Calculated properties

Task: estimate the r2SCAN result for a (010)-oriented surface of CoCu2Al4 (space group Cm, monoclinic) (4.1 Å film) (remark: doubtful).
Answer: workfunction 4.31 eV

Task: estimate the HSE06 result for a (001)-oriented surface of InAs (space group P42/mnm, tetragonal) (4.3 Å film).
Answer: EA 3.48 eV
Experimentally, InAs (F-43m) has an electron affinity of 4.9 eV.

Q: What does r²SCAN-L give for AlB2-type WB2?
A: The density of states N(E) averaged over approximately EF ± 0.4 eV is 0.448 states/eV per atom.

Task: estimate the PBEsol result for a (11-20)-oriented surface of Mg2YAs2 (space group P-3m1, trigonal) (10.7 Å film).
Answer: workfunction 3.39 eV

Task: estimate the r2SCAN result for a (10-10)-oriented surface of Sr2Mg6Zn3 (space group P-62m, hexagonal) (14.7 Å film).
Answer: workfunction 3.24 eV

Task: estimate the PBEsol result for LiAuS2 (space group C2/m, monoclinic).
Answer: volume per atom 19.0 Å³/atom

Task: estimate the MACE-MPA-0 (machine-learned potential) result for a (110)-oriented surface of Sr3BeN2O (space group P4/mmm, tetragonal) (7.9 Å film).
Answer: surface formation energy 0.55 J/m^2

Task: estimate the PBEsol result for Hf2NbCN2 (space group I4mm).
Answer: volume per atom 11.4 Å³/atom

Task: estimate the HSE06 result for CrTi2ZrN4 (space group R3m, rhombohedral).
Answer: net magnetization 0.27 μB/atom

Q: What does HSE06 give for a neutral Sr vacancy in BaSrZnAl (space group R3m) (28-atom cell, from the pure elements) (remark: doubtful: it includes the strain energy of another functional's geometry)?
A: The energy of formation is 1.93 eV.

Task: estimate the r2SCAN result for a neutral Va_Si center in La5GeSi2 (space group Fmmm, orthorhombic) (32-atom cell, from the pure elements).
Answer: energy of formation 2.65 eV

Q: What does HSE06 give for V8Pd (space group I4/mmm, tetragonal)?
A: The density of states N(E) averaged over approximately EF ± 0.4 eV is 0.771 states/eV per atom.